caesium orthovanadate (Cs3VO4) (Imm2) by PET-MAD-S 1.6+D3(BJ) (machine-learned potential) => GH 10.35 GPa, Young's modulus (Voigt–Reuss–Hill average) 27.48 GPa, isotropic Poisson ratio (VRH) 0.327, longitudinal sound speed in the polycrystalline material 2.967 km s⁻¹, transverse elastic wave velocity in the polycrystal 1.504 km s⁻¹, θD from the mean sound velocity 175.7 K
Ta3V5 (P4/mmm) by PET-OMAD-S (machine-learned potential) => GH 22.55 GPa, Young's modulus (Voigt–Reuss–Hill average) 64.79 GPa, C11 237.3 GPa, C12 143.2 GPa, C13 132.5 GPa, C33 244.0 GPa
TiCu2MgSe4 (I-4) by MACE-MPA-0 (machine-learned potential) => GH 15.81 GPa, Young's modulus (Voigt–Reuss–Hill average) 43.13 GPa, C11 69.88 GPa, C12 44.32 GPa, C13 45.93 GPa, C33 63.68 GPa
delafossite CuYO2 (R-3m) by r2SCAN => GH 36.57 GPa, Young's modulus (Voigt–Reuss–Hill average) 100.2 GPa, C11 191.7 GPa, C12 68.24 GPa, C13 93.39 GPa
Sn3SeTe2 (P-3m1) by r2SCAN+rVV10 (remark: doubtful: differences from other cells or methods may come from unequal k-meshes, smearings or other settings) => GH 31.19 GPa, Young's modulus (Voigt–Reuss–Hill average) 77.24 GPa
TiGeO4 (I-4m2) by r2SCAN => GH 76.45 GPa, Young's modulus (Voigt–Reuss–Hill average) 203.9 GPa, C11 367.5 GPa, C12 121.6 GPa, C13 152.5 GPa
CoNiPd2 (P-6m2) by MACE-MPA-0 (machine-learned potential) => GH 69.10 GPa, Young's modulus (Voigt–Reuss–Hill average) 182.3 GPa, C11 268.6 GPa, C12 137.2 GPa, C13 97.74 GPa, C33 308.0 GPa
AuNiSr2 (P63/mmc) by MACE-MPA-0 (machine-learned potential) => GH 11.46 GPa, Young's modulus (Voigt–Reuss–Hill average) 29.92 GPa, C11 56.50 GPa, C12 28.04 GPa, C13 9.42 GPa, C33 36.26 GPa
Lu5GdN6 (C2/m) by PBEsol => GH 144.2 GPa, Young's modulus (Voigt–Reuss–Hill average) 341.0 GPa, max. atomic spin moment ms 6.853 μ_B, isotropic Poisson ratio (VRH) 0.182, longitudinal sound speed in the polycrystalline material 5.657 km s⁻¹, transverse elastic wave velocity in the polycrystal 3.527 km s⁻¹
TiNAt (Pmmn), on the lattice of HfNAt by vdW-DF2 => GH 15.95 GPa, Young's modulus (Voigt–Reuss–Hill average) 36.84 GPa, isotropic Poisson ratio (VRH) 0.155
Mn2Co3 (R-3m) by PET-OMat-S (machine-learned potential) => GH 84.19 GPa, Young's modulus (Voigt–Reuss–Hill average) 207.7 GPa, C11 261.4 GPa, C12 78.59 GPa, C13 57.18 GPa, C33 260.5 GPa
ScRh2Ga4 (R-3m) by MACE-MPA-0 (machine-learned potential) => GH 32.32 GPa, Young's modulus (Voigt–Reuss–Hill average) 88.28 GPa, C11 172.9 GPa, C12 104.7 GPa, C13 63.56 GPa, C33 180.6 GPa
Sr2YInTe4 (P2/m) by r2SCAN => GH 21.90 GPa, Young's modulus (Voigt–Reuss–Hill average) 54.63 GPa, isotropic Poisson ratio (VRH) 0.247, longitudinal sound speed in the polycrystalline material 3.540 km s⁻¹, transverse elastic wave velocity in the polycrystal 2.052 km s⁻¹, θD from the mean sound velocity 206.3 K
barium monosulfide (BaS) (P63/mmc) by BEEF-vdW => GH 20.94 GPa, Young's modulus (Voigt–Reuss–Hill average) 53.25 GPa, C11 61.62 GPa, C12 28.68 GPa, C13 19.38 GPa
AlCuTi4 (P4/mmm) by MACE-MPA-0 (machine-learned potential) => GH 46.70 GPa, Young's modulus (Voigt–Reuss–Hill average) 124.8 GPa, C11 189.8 GPa, C12 70.05 GPa, C13 116.4 GPa, C33 156.4 GPa
cubic niobium(IV) carbide by PET-MAD-S 1.6 (machine-learned potential) => GH 104.5 GPa, Young's modulus (Voigt–Reuss–Hill average) 269.5 GPa, C11 495.4 GPa, C12 71.99 GPa, C44 62.39 GPa, isotropic Poisson ratio (VRH) 0.289; vs experiment: shear modulus = 182 GPa, Young's modulus = 429 GPa (polycrystal, 300 K, nanoindentation), C11 = 620 GPa (rock salt, single crystal), C12 = 200 GPa (rock salt, single crystal), C44 = 150 GPa (rock salt, single crystal), Poisson's ratio = 0.21 (fcc)
AlGa5Sb4As2 (Cm) by PET-OMat-S (machine-learned potential) => GH 30.79 GPa, Young's modulus (Voigt–Reuss–Hill average) 76.23 GPa, isotropic Poisson ratio (VRH) 0.238, Vickers hardness predicted by an empirical model 4.649 GPa, longitudinal sound speed in the polycrystalline material 4.220 km s⁻¹, transverse elastic wave velocity in the polycrystal 2.474 km s⁻¹
Ni3Ag3Sn2 (P4mm) by PET-OMat-S (machine-learned potential) (remark: doubtful: it relaxed to a cell whose proportions differ from the given one's by over 8%) => GH 22.64 GPa, Young's modulus (Voigt–Reuss–Hill average) 63.06 GPa, C11 127.4 GPa, C12 80.12 GPa, C13 90.78 GPa, C33 104.5 GPa
KLaSiSe2S2 (P21) by MACE-MPA-0 (machine-learned potential) => GH 10.03 GPa, Young's modulus (Voigt–Reuss–Hill average) 25.59 GPa, isotropic Poisson ratio (VRH) 0.276, longitudinal sound speed in the polycrystalline material 3.038 km s⁻¹, transverse elastic wave velocity in the polycrystal 1.691 km s⁻¹, θD from the mean sound velocity 182.6 K
PtPd5Co6Fe4 (P-1) by SevenNet-l3i5 (machine-learned potential) => GH 51.06 GPa, Young's modulus (Voigt–Reuss–Hill average) 137.8 GPa, isotropic Poisson ratio (VRH) 0.349, longitudinal sound speed in the polycrystalline material 4.627 km s⁻¹, transverse elastic wave velocity in the polycrystal 2.226 km s⁻¹, θD from the mean sound velocity 315.8 K
GaSe2 (P1) by PBEsol (remark: doubtful: this method may have relaxed the cell to another structure than the given one) => GH 19.68 GPa, Young's modulus (Voigt–Reuss–Hill average) 47.53 GPa
AlInB2N4 (I-42m) by PBEsol => GH 142.0 GPa, Young's modulus (Voigt–Reuss–Hill average) 356.1 GPa, C11 354.6 GPa, C12 177.2 GPa, C13 166.0 GPa
NiWTiSi3 (Amm2) by MACE-MPA-0 (machine-learned potential) (remark: doubtful: it relaxed to a cell whose proportions differ from the given one's by over 8%) => GH 71.49 GPa, Young's modulus (Voigt–Reuss–Hill average) 184.1 GPa, isotropic Poisson ratio (VRH) 0.288, longitudinal sound speed in the polycrystalline material 5.614 km s⁻¹, transverse elastic wave velocity in the polycrystal 3.064 km s⁻¹, θD from the mean sound velocity 426.0 K
Mg6SSe2Te3 (Pm) by PET-OMAD-S (machine-learned potential) => GH 13.14 GPa, Young's modulus (Voigt–Reuss–Hill average) 35.58 GPa, isotropic Poisson ratio (VRH) 0.354, longitudinal sound speed in the polycrystalline material 4.101 km s⁻¹, transverse elastic wave velocity in the polycrystal 1.949 km s⁻¹, θD from the mean sound velocity 213.1 K
Sn6SiO8 (F-43m) by SevenNet-0 (machine-learned potential) => GH 12.89 GPa, Young's modulus (Voigt–Reuss–Hill average) 33.05 GPa, C11 37.86 GPa, C12 18.95 GPa, C44 15.86 GPa, isotropic Poisson ratio (VRH) 0.282
Hg2Zn3S2Se3 (Imm2) by PET-OMat-S (machine-learned potential) => GH 21.22 GPa, Young's modulus (Voigt–Reuss–Hill average) 56.22 GPa, isotropic Poisson ratio (VRH) 0.325, longitudinal sound speed in the polycrystalline material 3.687 km s⁻¹, transverse elastic wave velocity in the polycrystal 1.878 km s⁻¹, θD from the mean sound velocity 214.9 K
BiSc2SbO6 (R3) by PBEsol => GH 36.83 GPa, Young's modulus (Voigt–Reuss–Hill average) 93.42 GPa, C11 161.2 GPa, C12 76.41 GPa, C13 20.40 GPa
cubic double perovskite barium zinc tungstate by PBEsol => GH 62.56 GPa, Young's modulus (Voigt–Reuss–Hill average) 163.8 GPa, C11 197.0 GPa, C12 115.8 GPa, C44 83.57 GPa
TiZrS4 (C2/m) by rev-vdW-DF2 => GH 28.24 GPa, Young's modulus (Voigt–Reuss–Hill average) 68.46 GPa, isotropic Poisson ratio (VRH) 0.212
LaMg2Sr (Fm-3m) by PET-OMat-S (machine-learned potential) => GH 14.83 GPa, Young's modulus (Voigt–Reuss–Hill average) 37.29 GPa, C11 34.44 GPa, C12 21.20 GPa, C44 25.22 GPa, isotropic Poisson ratio (VRH) 0.257
Al4PdSc5 (P4/mmm), on the lattice of Sc5PdGa4 by PET-OMat-S (machine-learned potential) => GH 39.62 GPa, Young's modulus (Voigt–Reuss–Hill average) 103.0 GPa, C11 109.6 GPa, C12 78.30 GPa, C13 77.05 GPa, C33 94.01 GPa
ZnPd2Mg3 (Cmmm) by PET-OMAD-S (machine-learned potential) => GH 26.29 GPa, Young's modulus (Voigt–Reuss–Hill average) 71.30 GPa, isotropic Poisson ratio (VRH) 0.356, longitudinal sound speed in the polycrystalline material 4.396 km s⁻¹, transverse elastic wave velocity in the polycrystal 2.080 km s⁻¹, θD from the mean sound velocity 276.6 K